DFT results

CsRbCu4F12 (Pmn21), (112) surface
functional: r2SCAN+rVV10
remark: may be polar
surface energy: 0.66 J/m²

tetragonal ordered Ba₀.₄Ca₀.₆O (I4/mmm, no. 139)
functional: r²SCAN
density: 4.33 g/cm³
energy above competing phases: 218 meV/atom
cohesive energy: 5.27 eV/atom

cubic Co₆NiPt (Fm3̄m, no. 225)
functional: r²SCAN
largest atomic moment: 2.06 μB
magnetisation: 1.61 T
size of the spin polarisation at Fermi level: 61 %
lead of parallel spins over the best other order: 134 meV per magnetic atom

SrFeAsO (Pm)
functional: r²SCAN
formation energy: -1.54 eV per atom

tetragonal Nd₂Cu₂O₅ (P4₂/m, no. 84)
functional: r2SCAN+U
remark: 4f moments left out
largest atomic moment: 0.60 μB
magnetisation: 0.00 T
lead of parallel spins over the best other order: -24 meV per magnetic atom

Ca2CoFe2N3 (Cc)
functional: r²SCAN
volume: 13.5 Å³ per atom

tetragonal silver niobate (I4₁, no. 80)
functional: r²SCAN
calculated least direct gap: 2.61 eV
experiment: AgNbO3 (Pbcm): optical gap = 2.8 eV (roughly, at an unstated temperature, by optical absorption, on a polycrystal)

LiFeAs (P4/nmm), (001) surface
functional: r²SCAN
surface energy: 0.37 J/m²

hexagonal Nb₃C₂Sb (P6₃/mmc, no. 194)
functional: r²SCAN
formation energy: -0.49 eV per atom

CuPdO2 (Fmmm)
functional: r2SCAN+U
formation energy: -0.75 eV per atom

orthorhombic barium zirconium selenide (Cmc2₁, no. 36)
functional: r2SCAN+rVV10
magnetic moment: 0.00 μB per atom

tetragonal CuZn₃Fe₈O₁₆ (P4̄m2, no. 115)
functional: r2SCAN+U
shear modulus: 72 GPa
Young's modulus: 190 GPa

cubic TaMn₇Ni₈Sb₈ (F4̄3m, no. 216)
functional: r²SCAN
largest atomic moment: 3.96 μB
magnetisation: 0.85 T
size of the spin polarisation at Fermi level: 92 %
lead of parallel spins over the best other order: 55 meV per magnetic atom

SrNiC (Cmce)
functional: r²SCAN
remark: the magnetic order is undecided
largest atomic moment: 0.11 μB
magnetisation: 0.00 T
size of the spin polarisation at Fermi level: 0.00 %
lead of parallel spins over the best other order: 0.0 meV per magnetic atom

monoclinic LiInAlSi₂N₅ (P2₁, no. 4), (101̄) surface
functional: r²SCAN
ionization energy: 4.43 eV

tetragonal HfNbMn₄Al₂ (P4/mmm, no. 123), (100) surface
functional: r²SCAN
surface energy: 1.75 J/m²